First-principles data

formula; symmetry; system; method; remark; result; experiment
BaCoTe₂O₈(1 0 0) slab; C2/m; 12.7-Å-thick slab; r²SCAN+rVV10; -; magnetic moment per atom 0.25 μ_B/atom; -
BeCd₂HgTe₄; I4̄2m; -; rMS-RPBEl; -; average volume per atom 32.0 Å³ per atom; -
VPd6Cu2; C2/m; -; SevenNet-l3i5 (machine-learned potential); -; "Hill shear modulus 44.65 GPa; Young's modulus (Voigt–Reuss–Hill average) 122.5 GPa; highest Gamma-point phonon wavenumber of the calculated cell 199.0 cm^-1; Hill-averaged Poisson ratio 0.372; longitudinal sound velocity v_l (polycrystalline) 4.585 km s⁻¹; shear sound speed (polycrystalline) 2.068 km s⁻¹"; -
Rb₂NaRhF₆(1 1 0) slab; Fm3̄m; 6.0-Å-thick slab; r2SCAN; -; E_surf 0.52 J/m2; -
VMo₂RuCN; Imm2; -; MVS; doubtful: the cells may differ in a second way, such as a distortion that only some of them made, so their differences needn't come from the stated change; density of states N(E) averaged over approximately E_F ± 0.4 eV 0.576 states/eV per atom; -
CsRbCd₂SbAs; P1; -; LDA; doubtful: it includes the strain energy of another functional's geometry; E_form -0.40 eV atom⁻¹; -
B₈C₄SeS₃; C2; -; PBEsol; -; average volume per atom 9.0 Å³ per atom; -
Zr₂Nb₅C₃; R3̄m; neutral Zr vacancy (VZr), 40-atom cell, μ_i = μ_i(pure element); r²SCAN+D3(BJ)-ATM; -; E_f 2.83 eV; -
ZrMoN2; R-3; Sc substituting for Zr (site 2 of 2), 1 in 12; PBEsol; -; energy of substitution -0.14 eV; -
ZrNi₂Si₂; Fmmm; -; HISS; -; average volume per atom 13.3 Å³ per atom; ZrNi2Si2 (I4/mmm): volume 13.61 Å³/atom (diffraction)
CuZnP₂O₇; C2; As-for-O substitution (AsO) (site 1 of 4), substitution level 1/28; BEEF-vdW; -; "net spin magnetization integrated over the cell 3 Bohr magnetons; maximum local spin moment 0.642 Bohr magnetons"; -
AuCu₂InS₄; I4̄2m; neutral Cu vacancy (VCu), 32-atom cell, μ_i = μ_i(pure element); mBEEF; doubtful: it includes the strain energy of another functional's geometry; E_f 1.59 eV; -
VMoF₆; R3̄; -; HISS; -; calculated energy gap 3.75 eV; -
YNbSn(1 0 0) slab; P4/nmm; 8.3-Å-thick slab; r2SCAN; -; work function 3.74 eV; -
SnAs (tin arsenide); -; P-for-As substitution (PAs) in a sheet, substitution level 1/18; LDA; -; energy of substitution 0.14 eV; -
TaCo₈; I4/mmm; neutral Co vacancy (VCo) (next to 10 Co and 2 Ta), supercell of 27 atoms; r2SCAN; -; "mean radial displacement of the defect's first coordination shell (positive outward) -0.011 Å; largest host-atom relaxation distance 0.130 Å"; -
LaAuGaAl₂; Imm2; -; r²SCAN+SOC; -; average volume per atom 20.6 Å³ per atom; -
HfPtPd₂(1 0 0) slab; I4/mmm; 9.9-Å-thick slab; PBEsol; -; work function 4.39 eV; -
Ti6MoCu; I4/mmm; (100) surface, 10.7 Å film; SOGGA; doubtful: it includes the strain energy of another functional's geometry; E_surf 2.08 J/m2; -
BeHgS₂(1 0 0) slab; Pna2₁; 16.0-Å-thick slab; HSE06; -; electron affinity 3.89 eV; -
HfNiGe₂(1 0 0) slab; Pmn2₁; 3.9-Å-thick slab; r2SCAN; -; E_surf 1.20 J/m2; -
NbPtS2Se2; Pm; -; HSE06+D3(BJ); -; calculated energy gap 0.00 eV; -
V₃Co₁₃; Amm2; neutral Co-on-vanadium antisite defect (Co(V)) (next to 10 Co and 2 V), supercell of 32 atoms; PBEsol; doubtful; "density of states N(E) averaged over approximately E_F ± 0.4 eV 1.235 states/eV per atom; spin polarization ratio near the Fermi energy -33.64 %; net spin magnetization integrated over the cell 26.92 Bohr magnetons; maximum local spin moment 1.677 Bohr magnetons"; -
Ca₈As₅S; I4̄; -; r2SCAN; -; density of states N(E) averaged over approximately E_F ± 0.4 eV 0.471 states/eV per atom; -
ZrMo2N3; P63/mcm; -; HSE06; -; E_form -0.70 eV atom⁻¹; -
SnSiO₄; F4̄3m; -; HSE06; doubtful: the cell isn't fully relaxed; calculated energy gap 5.02 eV; -
SrRhPdP₂; I4̄m2; -; MACE-MPA-0 (machine-learned potential); -; K_0 100 GPa; -
AgCu₂PS₄; I4̄2m; Mn-for-Cu substitution (MnCu), substitution level 1/8; r²SCANh; -; "calculated largest energy gap near the Fermi level 1.424 eV; calculated occupied-unoccupied gap 0.596 eV; net spin magnetization integrated over the cell 4 Bohr magnetons; maximum local spin moment 3.879 Bohr magnetons"; -
CaAg₂GaS₄(1 0 0) slab; I4̄2m; 16.9-Å-thick slab; HISS; -; work function 7.02 eV; -
Sc₂NbVO₈; Amm2; -; r2SCAN; -; E_form -3.21 eV atom⁻¹; -
La₅Ag₃(1 1 0) slab; P4/mmm; 10.6-Å-thick slab; HSEsol; -; density of states N(E) averaged over approximately E_F ± 0.2 eV 0.896 states/eV per atom; -
V₃Cr₂(0 0 1) slab; I4/mmm; 14.5-Å-thick slab; r2SCAN; -; E_surf 2.77 J/m2; -